{"compound": "Sn1 Ti2 Zn2", "space_group": "Cmmm", "system": "using the Sc₂Zn₂Sn cell parameters", "method": "HSE06", "calculated band gap E_g [eV]": 0.0}
{"compound": "Al3 Cu2 Y1", "space_group": "P6/mmm", "system": "+4.5% [0001]/[112̄0] shear strain", "method": "PBEsol", "lowest optical phonon frequency at Γ (imaginary shown as negative) [cm⁻¹]": 120.3}
{"compound": "As1 Ga5 P1 Sb3", "space_group": "R3m", "system": "uniaxial strain ε = +0.5% along [112̄0]", "method": "PBE0", "mean atomic volume [A^3/atom]": 26}
{"compound": "Ca1 Fe2 N1 Si2", "space_group": "I4/mmm", "method": "PBEsol", "lowest optical phonon frequency at Γ (imaginary shown as negative) [cm⁻¹]": 122.7}
{"compound": "As2 Cd3 P1 Rb1 Zn1", "space_group": "Pmm2", "method": "optB88-vdW", "remark": "without LO-TO splitting", "highest Γ-point phonon frequency [cm⁻¹]": 249}
{"compound": "LiH3O2", "space_group": "C2/m", "method": "DD-PBE0", "calculated band gap E_g [eV]": 9.6}
{"compound": "Ga1 In1 Pd2", "space_group": "Cmcm", "method": "LDA", "remark": "doubtful: it includes the strain energy of another functional's geometry", "formation energy from the elements [eV atom⁻¹]": -0.5}
{"compound": "Be1 Cd1 Se1 Te1", "space_group": "Pmm2", "method": "GLLB-SC", "calculated lowest direct bandgap [eV]": 1.869}
{"compound": "HfSeTe", "space_group": "P3m1", "system": "+1% biaxial strain in the (0001) plane", "method": "r2SCAN+D3(BJ)", "E_strain [meV per atom]": 1.793, "avg. in-plane stress (+ = tension) [GPa]": 1.110}
{"compound": "Bi4 Hg1 Si2 Zn1", "space_group": "I4̄", "method": "PBEsol+D3(BJ)", "calculated band gap E_g [eV]": 0.0}
{"compound": "MgTe", "space_group": "F-43m", "system": "+0.8% biaxial strain in the (001) plane", "method": "MACE-MPA-0+D3(BJ) (machine-learned potential)", "mean atomic volume [A^3/atom]": 33, "experimental value": "unstrained MgTe (P63mc): volume = 32.42 Å³/atom (diffraction)"}
{"compound": "Al3 Ca2 Ga1 La2 Si4", "space_group": "Cm", "method": "PET-OMAD-S (machine-learned potential)", "transverse elastic wave velocity in the polycrystal [km/s]": 3.056, "θ_D from elastic constants [K]": 361.1}
{"compound": "InGa3SbAs3", "space_group": "Pm", "method": "HSE06", "formation energy from the elements [eV atom⁻¹]": -0.4}
{"compound": "Al1 C1 Ti1", "space_group": "P4/nmm", "method": "PET-MAD-S 1.6 (machine-learned potential)", "mean atomic volume [A^3/atom]": 12}
{"compound": "Y3Sc2Al2N7", "space_group": "I4/mmm", "method": "HSE06", "calculated lowest direct bandgap [eV]": 1.132}
{"compound": "Cu1 Nb1 Ti2", "space_group": "Fm3̄m", "system": "using the Ti₂NbPd cell parameters", "method": "HISS+SOC", "density of states N(E) averaged over approximately E_F ± 0.2 eV [states/eV per atom]": 0.783, "average Fermi velocity [10⁵ m/s]": 3.218}